First-principles data

At the DFT (PBE) level, Cr3FeB2 (Fdd2) (no spin) shows a formation energy of -0.4 eV per atom.
At the DFT (PBEsol) level, Fe7 Ge6 Nb4 (Im-3m, No. 229) shows a density of 8.92 g/cm³ and a states at Fermi level of 0.51 per eV per atom.
According to r2SCAN+U, La2 Mn1 O6 V1 (R-3, No. 148) has a largest atomic moment of 4.09 μB and a magnetisation of 0.56 T.
According to r2SCAN+rVV10, CsFe2TeSe2 (Cmcm) has a formation energy of -0.7 eV per atom.
According to r2SCAN+rVV10, caesium hexachloroniobate(V) (CsNbCl6) (P63mc, No. 186) has a density of 2.81 g/cm³, an energy above competing phases of 31 meV/atom and a cohesive energy of 3.75 eV/atom.
According to DFT (r2SCAN), F1 Gd1 Hf2 O5 (Imm2, No. 44) has a volume of 12 Å³ per atom.
According to DFT (r2SCAN), V4InGeC2 (P-6m2) has a bulk modulus of 182 GPa.
At the DFT (r2SCAN) level, Li3 Mn1 N2 (Pn-3m, No. 224) shows a formation energy of -0.5 eV per atom.
According to DFT (r2SCAN), Fe2 Sc1 (Imma, No. 74) has a calculated band gap of 0.0 eV.
According to the learned potential PET-MAD, at its own relaxed structure and not DFT's, Ir2 La7 P6 (P-3m1, No. 164) has a volume, as a learned potential alone relaxes it of 26.33 Å³ per atom, a formation energy, as a learned potential alone relaxes it of -1.569 eV per atom and an energy above rivals, as a learned potential alone relaxes it of 27 meV per atom.
At the r2SCAN+rVV10 level, Ca1 Fe1 I7 Sb1 (P-1, No. 2) shows a density of 4.75 g/cm³, an energy above competing phases of 66 meV/atom and a cohesive energy of 2.75 eV/atom.
At the hybrid DFT (HSE06) level, As2 Ba2 Cd1 (Cmc21, No. 36) shows a calculated least direct gap of 1.03 eV.
According to r2SCAN+U+rVV10, MnCl2 (Pnma) has a net magnetic moment of 0.0 μB per atom.
According to DFT (r2SCAN), VTc(SO4)3 (R3) has a volume of 13 Å³ per atom.
At the DFT (r2SCAN) level, Be3N2 (Ia-3) shows a net magnetic moment of 0.0 μB per atom.
According to a learned potential, which relaxed it where DFT didn't, Ge1 Pt3 Sr2 (P63/mmc, No. 194) has a volume, as a learned potential alone relaxes it of 19.53 Å³ per atom, a formation energy, as a learned potential alone relaxes it of -0.756 eV per atom and an energy above rivals, as a learned potential alone relaxes it of 91 meV per atom.
According to DFT (r2SCAN), Gd1 Sb1 Te1 (P4/nmm, No. 129) has a density of 7.82 g/cm³, an energy above competing phases of -64 meV/atom, a cohesive energy of 4.23 eV/atom and a states at Fermi level of 0.17 per eV per atom.
At the hybrid DFT (HSE06) level, O3-NaTiO2 (R-3m) shows a calculated least direct gap of 1.94 eV.
According to r2SCAN+rVV10, thallium monotelluride (TlTe) (I4/mcm, No. 140) has a volume of 33 Å³ per atom. When TlTe (P42/nmc) is measured, the volume is 31.97 Å³/atom (diffraction).
At the DFT (r2SCAN) level, Cu1 Li1 Mn1 S2 (Fdd2, No. 43) shows an energy above competing phases of 27 meV/atom.
At the DFT (r2SCAN) level, rubidium tetrafluoroaurate(III) (RbAuF4) (I4/mcm, No. 140) shows an electronic permittivity by r2SCAN of 2.24.
According to DFT (r2SCAN), disodium molybdate (Na2MoO4) (I-42d, No. 122) has a volume of 17 Å³ per atom. Experimentally, Na2MoO4 (Fd-3m) has a volume of 13.50 Å³/atom (298 K, diffraction).
At the DFT (r2SCAN) level, Ba2 Ce1 O6 W1 (Fm-3m, No. 225) shows a formation energy of -3.0 eV per atom.
According to hybrid DFT (HSE06), F8 Sc2 Sr1 (C2/m, No. 12) has a calculated least direct gap of 8.20 eV and a density of 4.26 g/cm³.
According to DFT (r2SCAN), spinel FeV2O4 has a volume of 10 Å³ per atom. In the lab, FeV2O4 (Fd-3m) shows a volume of 10.79 Å³/atom (diffraction).
According to DFT (r2SCAN), K1 Pb3 (Pm-3m, No. 221) has a volume of 32 Å³ per atom.
According to DFT (r2SCAN), Li2 Mg2 O9 W2 (P-3c1, No. 165) has a density of 6.11 g/cm³, an energy above competing phases of 34 meV/atom and a cohesive energy of 5.76 eV/atom.
According to PBEsol+DMFT at 600 K with a fixed double counting, Fe1 Pd2 Se2 (Ibam, No. 72) (double counting: fixed, kelvin: 600) has a magnetic ions' share of the states at the poorer edge of the gap by DMFT, taken as 0 if there is no gap or a wide band sets it of 0.0 %.
According to DFT (r2SCAN), S2 Sn1 Ta1 (P63/mmc, No. 194) has a net magnetic moment of 0.0 μB per atom.
According to DFT (r2SCAN), EuPtH3 (Pm-3m) (remark: the magnetic order is undecided) has a net magnetic moment of 1.4 μB per atom.
At the r2SCAN+rVV10 level, Lu1 Te3 Tl1 Zn1 (Cmcm, No. 63) shows a net magnetic moment of 0.0 μB per atom.
At the DFT (PBE) level, LiNi3B2 (P6222) shows a formation energy of -0.3 eV per atom.